At the EAM (force field) level, Al6CuPt2Ti3 [Imm2] (+1% equibiaxial strain in (010)) shows a volume per atom of 16 Å³ per atom.
According to GW (G₀W₀@LDA), w-boron monoarsenide has a calculated energy gap of 1.8 eV. In experiments on BAs (cubic (zinc blende), F-43m), the band gap is 1.82 eV (single crystal, 300 K, UV-visible absorption).
According to GLLB-SC, lead zirconate titanate 50/50 (Pb2ZrTiO6) [P4mm] (+2.4% equibiaxial strain in (001)) has a harmonic average of the effective mass of holes over crystal directions of 0.694 m_e.
At the LDA level, SnSi9C2 [Cm] (-1% uniaxial strain along [010]) (remark: doubtful) shows an E_strain of 1.087 meV atom⁻¹.
At the PET-OMat-S (machine-learned potential) level, CuPt-ordered Ga2PAs [R3m] (-1.5% biaxial strain in the (11-20) plane) shows a volume per atom of 22 Å³ per atom.
At the r2SCAN level, SnSi3Ge4 [Cm] (+1.5% equibiaxial strain in (100)) shows an a-axis length of 14.97 Å, a lattice constant b of 4.060 Å, a cell parameter along the c axis of 7.056 Å, a crystal density of 4.330 g/cc, an average nearest-neighbor distance of 2.447 Å and a d_min(Ge–first shell) of 2.414 Å.
At the PBEsol level, Rh3Ir3HfAs4 [Amm2] shows a density of electronic states g(E) within roughly 0.4 eV on either side of the Fermi level of 0.510 states/eV per atom.
At the GFN1-xTB (tight binding) level, zirconium disulphide (ZrS2) [P2_1/c] shows a volume per atom of 21 Å³ per atom.
According to PBEsol, Hf2Si3C5 [P3m1] (+2% equibiaxial strain in (11-20)) has an E_strain of 12.15 meV atom⁻¹ and an avg. in-plane stress (+ = tension) of 7.814 GPa.
According to PBEsol, FeMnTa [Amm2] (-3% [100] uniaxial strain) has a volume per atom of 12 Å³ per atom.
According to rev-vdW-DF2, NbReTe4 [P-6m2] has a density of electronic states g(E) within roughly 0.2 eV on either side of the Fermi level of 0.820 states/eV per atom.
At the PET-OMAD-S+D3(BJ) (machine-learned potential) level, AlBNP [P-6m2] shows a heat of formation of -0.4 eV/atom.
According to PBEsol, ZnCo4Ge3 [R3] has a density of electronic states g(E) within roughly 0.2 eV on either side of the Fermi level of 0.654 states/eV per atom, a degree of spin polarisation around E_F of -44.45 % and a largest local magnetic moment (spin contribution) of 0.561 μ_B.
According to PBEsol, GaP [F-43m] (on the lattice of GaAs) has a Poisson's ratio (Voigt–Reuss–Hill average) of 0.127, a polycrystalline longitudinal elastic wave velocity v_l of 5.399 km s⁻¹, a polycrystalline shear wave velocity of 3.531 km s⁻¹ and an elastic Debye temperature θ_D of 406.8 K. Experimentally, unstrained GaP (F-43m) has a longitudinal speed of sound of 6.32 km/s (298 K) and a transverse speed of sound of 3.75 km/s. Experimentally, unstrained GaP (sphalerite, F-43m) has a Debye temperature of 446 K. Experimentally, unstrained GaP (zincblende, F-43m) has a Poisson's ratio of 0.307.
At the GFN1-xTB (tight binding) level, Al2GaAs3 [P3m1] (-2.4% equibiaxial strain in (0001)) (remark: without LO-TO splitting) shows an ω_max(Γ) of 359 cm-1.
According to PBEsol, In4PAsSb2 [R3m] has a K_0 of 49 GPa.
At the GFN1-xTB (tight binding) level, RhRu9 [P-6m2] shows a volume per atom of 14 Å³ per atom.
According to MACE-MPA-0 (machine-learned potential), Ta3HfN4 [P4/mmm] has a heat of formation of -1.2 eV/atom.
At the PBE level, Ni4CoFe5 [C2/m] (+2.25% shear deformation between [010] and [001]) shows an average nearest-neighbor distance of 2.493 Å, a d_min(Co–first shell) of 2.491 Å and a largest Co–ligand distance in the first coordination shell of 2.579 Å.
According to PBEsol, anti-K2NiF4-type Ca4P2O has a volume per atom of 21 Å³ per atom.
According to vdW-DF-cx, zinc monosulfide (ZnS) [P6_3mc] (initially P63mc) has a volume per atom of 19 Å³ per atom. Experiment gives ZnS (P63mc) a volume of 19.78 Å³/atom (16-layer polytype, diffraction).
According to GLLB-SC, BiAlO3 [R32] has a m_e* of 0.67 m_e.
At the PBEsol level, caesium lithium molybdate (CsLiMoO4) [F-43m] shows an a-axis length of 8.410 Å, a crystal density of 3.347 g/cc and an average nearest-neighbor distance of 2.029 Å.
At the r2SCAN level, ZrHfSe4 [P-3m1] (+1.2% shear deformation between [1-100] and [11-20]) shows a calculated minimum direct band gap of 1.225 eV.
According to PBEsol, MoWTaAs3 [P-6m2] has a heat of formation of -0.3 eV/atom.
According to MS2, vanadium(IV) oxide (VO2) [I4_1/amd] has a net spin moment of 0.3 μ_B/atom.
At the GFN1-xTB (tight binding) level, WMoS3Se [P3m1] (-3% biaxial strain in the (0001) plane) shows a volume per atom of 17 Å³ per atom.
At the MACE-MPA-0 (machine-learned potential) level, diiron trioxide (Fe2O3) [R-3c] (+1.5% equibiaxial strain in (10-10)) shows a volume per atom of 11 Å³ per atom. In experiments on unstrained Fe2O3 (C2/c), the volume is 10.07 Å³/atom (293 K, diffraction).
According to r2SCAN, NbAs [P-6m2] has a volume per atom of 18 Å³ per atom. In the lab, NbAs (I41md) shows a volume of 17.39 Å³/atom (diffraction).
At the PBEsol level, AlIn3Cu4O8 [C2/m] (+1.5% equibiaxial strain in (001)) shows a largest Cu–ligand distance in the first coordination shell of 1.882 Å and a strain along the (001) plane normal of -1.496 %.
According to PBEsol, α-elemental gallium has a volume per atom of 19 Å³ per atom. Measurements on it find a volume of 19.47 Å³/atom (diffraction).
According to PBEsol, Ga6SbBi5 [Cm] has a volume per atom of 31 Å³ per atom.